Computed values

crystal & space group & case & theory & remark & result & observed \\
\hline
MgCd₂Hg₂Se₅ & I4̄m2, no. 119 & - & DFT-PBEsol & without LO-TO splitting & ω_max(Γ) 289 cm⁻¹ & - \\
CoGa2Al6 & P31m & neutral Al-on-Ga antisite, 54-atom cell & DFT-r2SCAN & - & average outward relaxation of the first-neighbor shell around the defect 0.015 Å; maximum displacement of a host atom from its unrelaxed position 0.067 Å & - \\
(001) Co₂PtNi₈ surface & C2/m, no. 12 & 10.7-Å-thick slab & BEEF-vdW & doubtful: it includes the strain energy of another functional's geometry & surface formation energy 2.45 J/m^2 & - \\
Ti4Pt4GeSi3 & I-42m & Pb substituting for Si (site 2 of 2), 1 in 6 & DFT-r2SCAN & - & substitution energy 1.66 eV & - \\
Y₂Cu₂O₅ & Pnma, no. 62 & Li-for-Cu substitution (4-fold site), 1 out of 8 & DFT-r2SCAN & - & unit-cell parameter a 6.208 Å; b 11.14 Å; lattice parameter c 7.118 Å; average bond length at the dopant site (4 nearest neighbors) 1.983 Å; ΔV_atom/V_atom -0.112 % & - \\
HfMnIr₂Co₂Al₂ & P4̄m2, no. 115 & In-for-Al substitution (8-fold site), 1 out of 8 & DFT-PBEsol & - & unit-cell parameter a 4.224 Å; lattice parameter c 6.128 Å; average bond length at the dopant site (8 nearest neighbors) 2.628 Å; ΔV_atom/V_atom 1.586 % & - \\
Pt3S2Se2Te2 & P3m1 & neutral S vacancy (site 1 of 2), 36-atom cell & rVV10 & - & near-Fermi-level density of states (DOS, window half-width ≈ 0.4 eV) 0.391 states/eV per atom & - \\
Cs2PtF6 & P-3m1 & (11-20) surface, 6.2 Å film & DFT (LDA) & - & electron affinity χ 3.52 eV & - \\
(010) Ba₆Mg₂In surface & Fmmm, no. 69 & 14.9-Å-thick slab & DFT-PBEsol & - & near-Fermi-level density of states (DOS, window half-width ≈ 0.2 eV) 1.039 states/eV per atom & - \\
In3GaSe4 & P3m1 & Pb substituting for Ga, 1 in 4 & r²SCAN+D3(BJ) & doubtful: the moment doesn't fit the electron count, so bands are partly filled on this k-mesh & net spin magnetic moment per cell 0.773 μ_B; highest spin magnetic moment among all atomic sites 0.098 μ_B & - \\
Sc₃RuAl₃Sn₂ & P6̄2m, no. 189 & W-for-Sc substitution, 1 out of 9 & DFT-HSE06 & - & substitution energy 3.59 eV & - \\
Cu2Al3 & P-3m1 & Pb substituting for Cu, 1 in 12 & BLYP & doubtful: it includes the strain energy of another functional's geometry & substitution energy 2.57 eV & - \\
(0001) Ba₃MnN₃ surface & P6₃/m, no. 176 & 5.4-Å-thick slab & optPBE-vdW & doubtful: it includes the strain energy of another functional's geometry & surface formation energy 0.52 J/m^2 & - \\
Cs2HOCl & - & (010) film, about 9 Å thick (on the ordered crystal's own axes), with K for the outermost Cs & DFT-PBEsol & - & z_max − z_min of the atomic positions 8.566 Å; distance from a substituted site to the nearest host atom in the film 2.663 Å & - \\
BaCoSeSO₈ & Cm, no. 8 & - & WC & doubtful: it includes the strain energy of another functional's geometry & ΔE_f -1.44 eV per atom & - \\
scheelite-type yttrium arsenate & I4₁/a, no. 88 & - & PET-MAD-S 1.6 (machine-learned potential) & - & mean atomic volume 11.7 Å³/atom & YAsO4 (I41/amd): volume 12.40 Å³/atom (diffraction) \\
TaWReS₆ & Cm, no. 8 & two-dimensional (2D) nanosheet, 1 ML & HSE06+D3(BJ) & - & E_vac − E_VBM 6.15 eV & - \\
La₃Ni₄Ga₂ & C2/m, no. 12 & - & DFT-PBEsol & - & near-Fermi-level density of states (DOS, window half-width ≈ 0.4 eV) 0.785 states/eV per atom & - \\
Hf₂Zr₂TiS₁₀ & Cm, no. 8 & neutral Ti-on-Zr antisite (site 2 of 2), 30-site supercell, all Δμ = 0 relative to the elemental phases & r²SCAN+D3(BJ) & - & defect formation energy 0.97 eV & - \\
(100) CaCu₂Al₂ surface & I4/mmm, no. 139 & 4.1-Å-thick slab & DFT-HSE06 & doubtful: it includes the strain energy of another functional's geometry & surface formation energy 1.09 J/m^2 & - \\
Ga₆PSb₅ & C2, no. 5 & - & DFT (LDA) & doubtful: the result may owe much to the strain of another method's geometry & calculated energy band gap 0.00 eV & - \\
ramsdellite TiO2 & Pnma & P substituting for O (site 1 of 2), 1 in 16 & DFT-HSE06 & - & calculated occupied-unoccupied gap 0.928 eV; net spin magnetic moment per cell 1 μ_B; highest spin magnetic moment among all atomic sites 0.494 μ_B & - \\
GeSeTe & I212121 & - & HLE16 & - & median of the energy distribution of optical transitions 3.984 eV & - \\
Fe4NiAl5 & P4/mmm & (110) surface, 4.0 Å film & BEEF-vdW & doubtful: it includes the strain energy of another functional's geometry & surface formation energy 1.80 J/m^2 & - \\
(001) CsO₄Br surface & I4₁/amd, no. 141 & 7.4-Å-thick slab & r²SCAN+D3(BJ) & - & E_vac − E_VBM 7.58 eV & - \\
InGeGaTe3 & P3m1 & (11-20) surface, 8.4 Å film & DFT-HSE06 & doubtful: this k-mesh is coarse for a metal & vacuum work function 4.48 eV & - \\
HfNi₆Si₆ & P6/mmm, no. 191 & - & DFT-PBEsol & - & stiffness matrix element C33 471.7 GPa; stiffness matrix element C44 98.41 GPa; ν (Hill average) 0.294; speed of sound (longitudinal, polycrystalline) 6.601 km s⁻¹; shear sound speed (polycrystalline) 3.568 km s⁻¹; Debye temperature from elastic constants 518.4 K & - \\
NbRh₂Al₃ & - & (110) slab, thickness ≈ 8 Å, indices referred to the ordered cell & DFT-PBEsol & - & unit-cell parameter a 4.156 Å; b 9.874 Å; average nearest-neighbour interatomic distance 2.552 Å; z_max − z_min of the atomic positions 6.470 Å & - \\
Zn2SSe & Pmm2 & P substituting for S (site 1 of 3), 1 in 6 & DFT-HSE06 & doubtful: it includes the strain energy of another functional's geometry & substitution energy 2.85 eV & - \\
(001) FeNi₂ surface & Cmcm, no. 63 & 7.0-Å-thick slab & MACE-MPA-0 (machine-learned potential) & - & surface formation energy 2.52 J/m^2 & - \\
(101̄0) CaMgCu surface & P6̄2m, no. 189 & 19.5-Å-thick slab & DFT-HSE06 & doubtful: it includes the strain energy of another functional's geometry & surface formation energy 0.77 J/m^2 & - \\
(110) ScNbRuRh surface & F4̄3m, no. 216 & 13.4-Å-thick slab & r²SCAN+D3(BJ)-ATM & - & vacuum work function 4.26 eV & - \\